Compound, Symmetry, Case, experimental value, Functional, Remark, Result
LaNiGe₂, R3̄m, -, -, PBEsol+DMFT, -, maximum long-time d-shell magnetic moment in the paramagnetic phase 0.004 μ_B; largest instantaneous d-shell magnetic moment 0.978 μ_B; quasiparticle mass enhancement 1/Z 1.074
wurtzite BeO, P6₃mc, -, "electronic permittivity 3 (wurtzite), refractive index 1.728 (bromellite, single crystal, birefringent), size of the birefringence 0.015 (bromellite, at 589 nm)", DFT (LDA), -, "lowest zone-center optical phonon frequency (negative if imaginary) 330.4 1/cm; relative permittivity εr (electronic contribution, averaged over directions) 3.101; polarization-averaged long-wavelength refractive index 1.761; birefringence (ne − no) 0.018"
Sr₃Zn₃BiAs₂H₃, R3, at p = 10 GPa, -, DD-r2SCANH, -, calculated energy gap 1.89 eV
Zr₂TaIr, Cmmm, -, -, DFT-PBEsol, -, volume 18.5 Å³/atom
MgV2Cl6, C2/m, -, -, r2SCAN+D3(BJ), not the ground state; doubtful, hole conductivity effective mass (directional harmonic mean) 5.508 m₀
Pb₆SSe₄Te, P3m1, -, -, DFT-PBEsol, doubtful: the gap is so narrow that the bands may be inverted, hole conductivity effective mass (directional harmonic mean) 0.101 m₀
LuScS2BrCl, Pmm2, -, -, DFT (LDA), -, bulk elastic modulus 32 GPa
Au₂ZnGeS₃Te, Cm, -, -, DFT-HSE06, -, calculated energy gap 0.54 eV
IrRhCdPb, F-43m, -, -, DFT-r2SCAN, -, lowest zone-center optical phonon frequency (negative if imaginary) 103.5 1/cm
NbRuSb half-Heusler, -, -, -, PBEsol+DMFT, -, maximum long-time d-shell magnetic moment in the paramagnetic phase 0.027 μ_B; largest instantaneous d-shell magnetic moment 1.700 μ_B
Pt2Ag3, R-3m, -, -, PET-OMat-S (machine-learned potential), -, bulk elastic modulus 142 GPa
Sr3N2, R-3c, -, -, DFT-r2SCAN, -, ρ 4.287 g/cm³; nearest-neighbor distance averaged over all atoms 2.584 Å; length of lattice vector a 6.628 Å; unit-cell parameter c 17.77 Å; average of the 4 shortest interatomic distances from the Sr site 2.646 Å
α-VIr, Cmmm, uniaxial strain ε = -1.5% along [100], unstrained VIr (Cmmm): volume 13.67 Å³/atom (diffraction), SG4, -, volume 13.3 Å³/atom
Ga₆P₅As, P4̄m2, -, -, DFT (LDA), -, calculated lowest direct bandgap 1.395 eV
GaS, R3̄m, shear strain of +2.25% between the [11̄00] and [0001] directions, -, DFT (LDA), -, strain energy 0.357 meV/atom; shear stress 0.235 GPa
MgZnTl₂F₆, Fm3̄m, -, -, DFT-HSE06, -, calculated energy gap 5.14 eV